DFT results

* Ba$_2$YInSe$_5$ (Cmc2$_1$): r²SCAN average volume per atom 30 Å³ per atom; vs experimental value: volume 29.37 Å³/atom (153 K, diffraction)
* Ca2Cu(PO4)2 (C2/m): r2SCAN+U average volume per atom 13 Å³ per atom
* Ta$_{12}$MoO$_{33}$ (C2): HSE average volume per atom 14 Å³ per atom
* Ca3YPt4 (I4/mmm): r²SCAN average volume per atom 21 Å³ per atom
* CoGa3 (P42/mnm): revTPSS average volume per atom 15 Å³ per atom; vs experimental value: volume 15.33 Å³/atom (diffraction)
* ZrNiAl-type TbPdAl: r²SCAN average volume per atom 20 Å³ per atom
* chalcopyrite BeSiAs$_2$: HSE06+D3 average volume per atom 18 Å³ per atom
* Na$_2$Ti$_2$O$_5$ (sodium dititanate) (C2/m): HSE average volume per atom 14 Å³ per atom
* Lu2Si2O7 (C2/m): r2SCANh average volume per atom 12 Å³ per atom; vs experimental value: volume 12.51 Å³/atom (293 K, diffraction)
* Cu$_3$VTe$_3$Se (R3m): r²SCAN average volume per atom 25 Å³ per atom
* ordered In$_{0.75}$Ga$_{0.25}$P (P$\bar{4}$3m): r2SCAN+rVV10 average volume per atom 24 Å³ per atom
* ZnAlON (Pca2$_1$): r2SCAN+rVV10 average volume per atom 11 Å³ per atom
* CaZn2P2 (P-3m1): r²SCAN average volume per atom 19 Å³ per atom; vs experimental value: volume 19.31 Å³/atom (diffraction)
* Tl4GeS4 (Cc): r2SCAN+rVV10 average volume per atom 27 Å³ per atom; vs experimental value: volume 27.51 Å³/atom (diffraction)
* Ba$_2$ZnGe$_2$OS$_6$ (P$\bar{4}$2$_1$m): r2SCAN+rVV10 average volume per atom 25 Å³ per atom; vs experimental value: volume 24.96 Å³/atom (diffraction)
* Sc$_3$Hf$_2$N$_4$ (C2/m): r²SCAN average volume per atom 13 Å³ per atom